Task: estimate the PET-OMAD-S (machine-learned potential) result for SnSi2O6 in C222.
Answer: volume 16.2 Å³ per atom

In the lab, TaC (Fm-3m) shows a volume of 11.04 Å³/atom (diffraction).
Q: What does PET-MAD-S 1.6 (machine-learned potential) give for zinc-blende TaC?
A: The volume is 14.0 Å³ per atom.

Task: estimate the PBE result for a sheet of MoS2 (-1.5% uniaxial strain along a shortest lattice vector) (remark: without LO-TO splitting).
Answer: highest zone-center phonon 462 cm⁻¹

Q: What does PBEsol give for orthorhombic Al2NbTi in #47 (fixed TiWAl2 cell)?
A: The lowest optical phonon at the zone centre (negative if imaginary) is 110.5 cm⁻¹.